Crystal & Space group & Case & Theory & Remark & Average volume per atom [Å³ per atom] & measured \\
\hline
PtSbSe & P2$_1$3, No. 198 & - & PBEsol & - & 21.1 & - \\
atokite (SnPd$_3$) & - & biaxial ε$_∥$ = +1.5%, (111) plane & PBEsol & - & 16.0 & unstrained SnPd3 (Pm-3m): volume 15.61 Å³/atom (diffraction) \\
AuV$_2$ & C2/m, No. 12 & - & SevenNet-0 (machine-learned potential) & - & 14.9 & - \\
Ru$_2$CrY$_2$ & Immm, No. 71 & - & MACE-MPA-0 (machine-learned potential) & doubtful: it relaxed to a cell whose proportions differ from the given one's by over 8% & 20.1 & - \\
Al$_2$LuMg$_3$N$_3$O$_3$ & C2/m, No. 12 & - & SevenNet-0 (machine-learned potential) & - & 10.2 & - \\
Sr2Pd4As3Bi & P-4m2 & - & PBEsol & - & 20.7 & - \\
In2NBi & P4/nmm & - & r2SCAN & - & 21.9 & - \\
AgSbS16F6 & C2/c & at 0.5 GPa & HSE06+D3(BJ) & - & 20.5 & AgSbS16F6 (C2/c) at ambient pressure: volume 21.92 Å³/atom (diffraction) \\
GaPd$_6$Ca$_2$ & C2/m, No. 12 & uniaxial strain ε = -2% along [100] & HSE06 & - & 18.1 & - \\
Ni$_2$Mn & C2/m, No. 12 & uniaxial strain ε = +0.75% along [010] & MEAM (force field) & - & 11.5 & - \\
GaNiZr$_2$ & P4/mmm, No. 123 & - & MACE-MPA-0 (machine-learned potential) & - & 17.7 & - \\
Pt$_5$Fe & P4/mmm, No. 123 & - & PBEsol & - & 14.5 & - \\
AuCoMn$_2$Sb$_2$ & P-4m2, No. 115 & - & PBEsol & - & 18.3 & - \\
C$_{16}$H$_{10}$HgN$_4$O$_2$ & P-1, No. 2 & - & rVV10 & - & 10.3 & volume 10.44 Å³/atom (85 K, diffraction) \\
C8H18N2Te4 & C2/m & - & rVV10 & - & 13.4 & - \\
Sr$_2$TeSeV$_4$O$_{16}$ & C2/m, No. 12 & - & r2SCAN & - & 15.1 & - \\
GeTiO$_3$ & P4mm, No. 99 & P = 4 GPa & OFR2 & - & 11.7 & - \\
α-CF4 & C2/c & - & LDA & - & 11.0 & volume 13.28 Å³/atom (diffraction) \\
GaMn$_2$Nb & Fm-3m, No. 225 & - & PBEsol & - & 12.9 & - \\
GaRh$_2$Ti & Fm-3m, No. 225 & - & r2SCAN-L & - & 14.2 & - \\
Ge$_3$Si$_2$C & P3m1, No. 156 & biaxial ε$_∥$ = -2%, (10-10) plane & r2SCAN & - & 17.7 & - \\
Zn$_2$Cu$_9$Ge & P4/mmm, No. 123 & - & r2SCAN & - & 12.1 & - \\
AlB$_3$As$_4$ & R3m, No. 160 & uniaxial strain ε = +3% along [1-100] & MACE-MPA-0 (machine-learned potential) & - & 16.0 & - \\
Mg (magnesium) & I4/mmm, No. 139 & - & WC & - & 22.5 & Mg (P63/mmc): volume 23.79 Å³/atom (diffraction) \\